Simulation summary

crystal, symmetry, case, functional, result, lab value
AlMn3Cr2, P4/mmm, -, PET-OMat-S (machine-learned potential), VRH shear modulus G 114.3 GPa; Hill-averaged Young's modulus 282.4 GPa; elastic stiffness c11 336.4 GPa; elastic stiffness c12 88.79 GPa; elastic stiffness c13 102.1 GPa; elastic stiffness c33 337.7 GPa, -
Mg2Ti5, C2/m, "ε_[010] = +2.25%, uniaxial", EAM (force field), volume 19.2 Å³/atom, -
GaBiCl6, R-3, -, PET-OMat-S+D3(BJ) (machine-learned potential), volume 24.7 Å³/atom, -
TiBa3O5, P-43m, -, MS2, E_form -2.89 eV per atom, -
ErSBr, Pmmn, -, rVV10, net magnetization 1.00 μ_B/atom, -
Bi2GeTe4, I-4m2, -, r²SCAN, E_form -0.06 eV per atom, "Bi2GeTe4 (alloy, R-3m): formation enthalpy = -114 kJ/mol (quantitative DTA)"
AlMo4GeC2, P-6m2, -2.4% equibiaxial strain in (10-10), r2SCAN+rVV10, volume 12.8 Å³/atom, -
MnPt2PdCo2, P4mm, -, GGA-PBEsol, E_form -0.03 eV per atom, -